First-principles data

formula & symmetry & system & functional & mean atomic volume [Å³ per atom] & experiment \\
\hline
LiAg6Cd & P4/mmm & - & AM05 & 16.8 & - \\
NdNaOS & P4/nmm & - & PBEsol & 18.2 & - \\
LuTaO4 & P2/c & - & MACE-MPA-0 (machine-learned potential) & 12.6 & volume 11.92 Å³/atom (diffraction) \\
ZrTiNi2Si4 & Pm & under biaxial strain of +3% in the (010) plane & PET-OMat-S (machine-learned potential) & 14.3 & - \\
AlB7N8 & Pmm2 & at 2 gigapascals & PBE+D3(BJ) & 9.2 & - \\
Ta2NbAl6 & C222 & - & rSCAN & 16.7 & - \\
VSn2S6 & P-3m1 & at 2 gigapascals & rev-vdW-DF2 & 20.0 & - \\
NaAgB2Se4 & I422 & - & PBEsol & 18.1 & - \\
HfTi3Si4 & P2_1/m & -1.5% uniaxial strain parallel to [100] & r²SCAN & 15.2 & - \\
LaIrGe3 & I4mm & - & LDA & 19.1 & - \\
NaH6SeO6F & R3 & - & SevenNet-0 (machine-learned potential) & 9.1 & - \\
CdZn3Te4 & Cm & - & PBEsol & 29.5 & - \\
ZrMo5N6 & C2/m & - & PET-OMAD-S (machine-learned potential) & 10.1 & - \\
BaPbTi2O6 & I4mm & under biaxial strain of +1.6% in the (001) plane & PBEsol & 12.8 & - \\
KTlAl2F8 & Cmmm & under biaxial strain of -1% in the (001) plane & PBEsol & 13.2 & - \\
TaNb2N3 & Immm & - & LDA & 10.4 & - \\
Hg3S2Se & P3m1 & at 3 gigapascals & vdW-DF & 27.2 & - \\
ZrNb4C2N3 & R3m & under biaxial strain of -1.6% in the (0001) plane & PBEsol & 10.8 & - \\
Si2GeSn & P-4m2 & under biaxial strain of +1% in the (001) plane & PET-MAD-S 1.6 (machine-learned potential) & 24.6 & - \\
Zr2TiSnS8 & C2/c & - & PBE & 23.3 & - \\
GaAs & P63/mmc & - & PET-OMat-S (machine-learned potential) & 19.7 & GaAs (F-43m): volume 22.59 Å³/atom (diffraction) \\
Fe3CoPt4 & C2/m & +1% uniaxial strain along [001] & EAM (force field) & 12.9 & - \\
W4Se7Te & Cm & +1.6% uniaxial strain along [010] & PBE+D3(BJ) & 20.7 & - \\
Na6S5O & P31m & under biaxial strain of +1.2% in the (0001) plane & PET-OMAD-S (machine-learned potential) & 21.1 & - \\